[DFT-r2SCAN] Be3OsMn2 in P6_3/mmc: net spin moment = 0.00 μB per atom
[r2SCAN+U] VFeBa2O5 in I4mm: net spin moment = 0.33 μB per atom
[r2SCAN+rVV10] Fe3O3Br2 in Immm: formation energy = -1.24 eV per atom
[DFT-r2SCAN] nickel diphosphide in Pnma: theoretical density = 4.49 g/cm^3, energy relative to competing phases = 62 meV/atom, energy of cohesion = 4.18 eV per atom [expt.: NiP2 (C2/c): density = 4.62 g/cm³]
[DFT-r2SCAN] YBiO4 in P2/c: bulk modulus B0 = 134 GPa
[r2SCAN+rVV10] GaFeLa2N4 in C2: atomic volume = 14.2 A^3/atom
[DFT-PBEsol] Pr5Pt3Au in P63/mcm, compare: mixture (remark: 4f levels left out): Eg (PBEsol) = 0.00 eV
[DFT-r2SCAN] Ni2FeS3 in R-3: formation energy = -0.46 eV per atom
[r2SCAN+rVV10] Ba4NI5 in I222: theoretical density = 4.44 g/cm^3, energy relative to competing phases = 36 meV/atom, energy of cohesion = 3.88 eV per atom
[r2SCAN+rVV10] YCaCs2Br6 in P-3m1: net spin moment = 0.00 μB per atom
[G0W0@r2SCAN] BiCaRb in P4/nmm, start: r²SCAN: minimum direct gap from r²SCAN-based G₀W₀ = 2.05 eV, minimum direct gap minus fundamental gap from G0W0 on top of r2SCAN = 0.11 eV
[DFT-r2SCAN] AlPt2Y in Fm-3m: atomic volume = 17.9 A^3/atom
[HSEsol] YLuCl3 in C2/m: calculated E_gap = 1.28 eV
[r2SCAN with spin-orbit coupling] scheelite-type sodium bismuth tungstate in I-4: Eg (r2SCAN+SOC) = 2.92 eV [expt.: NaBiW2O8 (alloy, I41/a): band gap = 3.5 eV (300 K, optical transmission)]
[DFT-r2SCAN] NaScO2 in Fd-3m: theoretical density = 3.61 g/cm^3, energy relative to competing phases = 14 meV/atom, energy of cohesion = 5.80 eV per atom
[r2SCAN+U+rVV10 fit to orders, Monte Carlo] InNiCl3 in Pm-3m: Néel temperature from energy mapping = 369 K
[r2SCAN+rVV10] β-Mg3As2 in P-3m1: theoretical density = 3.52 g/cm^3, energy of cohesion = 3.07 eV per atom [expt.: Mg3As2 (phase not stated): density = 3.148 g/cm³ (298 K, cubic)]
[DFT-r2SCAN] Tl3Mg4Gd in Amm2: theoretical density = 7.26 g/cm^3, energy relative to competing phases = 114 meV/atom, energy of cohesion = 2.22 eV per atom, density of states at the Fermi level = 0.38 per eV per atom
[r2SCAN+rVV10] HgTl2GeTe4 in I-42m: net spin moment = 0.00 μB per atom
[r2SCAN+rVV10] bismuth manganite in P4mm: atomic volume = 12.1 A^3/atom
[DFT-r2SCAN] CaCdSn in F-43m: atomic volume = 29.4 A^3/atom
[r2SCAN+rVV10] MnCs3Br5 in P6_3/mcm: calculated E_gap = 2.02 eV
[DFT-r2SCAN] Mn3AsN in P-4m2: formation energy = -0.45 eV per atom
[r2SCAN+rVV10] RhBr2Cl in Fddd: theoretical density = 5.04 g/cm^3, energy relative to competing phases = 0 meV/atom, energy of cohesion = 3.21 eV per atom